{"formula": "Nb3Te2", "sg": "I4/mmm", "xc": "r²SCAN+D4", "bulk modulus B_0 [GPa]": 59}
{"formula": "hexagonal pentatitanium trisilicide", "xc": "r²SCAN", "bulk modulus B_0 [GPa]": 148, "experimental value": "bulk modulus 140 GPa (single crystal, Hill average of elastic constants measured by resonance)"}
{"formula": "triclinic Ru8MgSr7F48", "sg": "P1, no. 1", "xc": "r²SCAN", "bulk modulus B_0 [GPa]": 33}
{"formula": "trigonal GaSiS3", "sg": "P-31m, no. 162", "xc": "r²SCAN+rVV10", "bulk modulus B_0 [GPa]": 41}